{"compound": "PdMgSm2O6", "space_group": "P21/c", "method": "r²SCAN", "volume per atom [Å³ per atom]": 11.8}
{"compound": "SrNi2In3", "space_group": "P6/mmm", "method": "r²SCAN", "volume per atom [Å³ per atom]": 20.6}
{"compound": "Co2Si-type Sr2Ge", "experimental value": "volume = 33.67 Å³/atom (diffraction)", "method": "r²SCAN", "volume per atom [Å³ per atom]": 33.7}
{"compound": "HfTe", "space_group": "P4/nmm", "method": "r2SCAN+D4", "volume per atom [Å³ per atom]": 25.2}
{"compound": "Mg3Sc9B12F2", "space_group": "P31m", "method": "r²SCAN", "volume per atom [Å³ per atom]": 12.9}
{"compound": "BeBa3O4", "space_group": "R-3c", "method": "r²SCAN", "volume per atom [Å³ per atom]": 17.6}
{"compound": "Y8ThC2N4F6", "space_group": "Cm", "method": "r²SCAN", "volume per atom [Å³ per atom]": 14.8}
{"compound": "Ti2Sc3N5", "space_group": "R-3m", "method": "r²SCAN", "volume per atom [Å³ per atom]": 10.5}
{"compound": "CsSeH", "space_group": "P21/m", "method": "HSE", "volume per atom [Å³ per atom]": 35.3}
{"compound": "Co2MnGe", "space_group": "Fm-3m", "method": "r²SCAN", "volume per atom [Å³ per atom]": 11.5}
{"compound": "Sn15AuCsTe15", "space_group": "P1", "method": "r²SCAN", "volume per atom [Å³ per atom]": 33.4}
{"compound": "Ca3GeSe2S2", "space_group": "Cmc21", "method": "r2SCAN+rVV10", "volume per atom [Å³ per atom]": 24.3}